{"compound": "Pb₄S₃Te", "space_group": "Cmmm", "method": "DFT-HSE06", "cell volume per atom [Å³/atom]": 28.6}
{"compound": "BaLaCd₂Zn₂", "space_group": "P3̄m1", "method": "optB88-vdW", "cell volume per atom [Å³/atom]": 27.8}
{"compound": "CuAl2-type Ta₂Ni", "method": "MS-PBEl", "cell volume per atom [Å³/atom]": 15.3, "expt.": "volume 15.55 Å³/atom (diffraction)"}
{"compound": "AuGeSeS₂", "space_group": "C2/m", "method": "rVV10", "cell volume per atom [Å³/atom]": 23.9}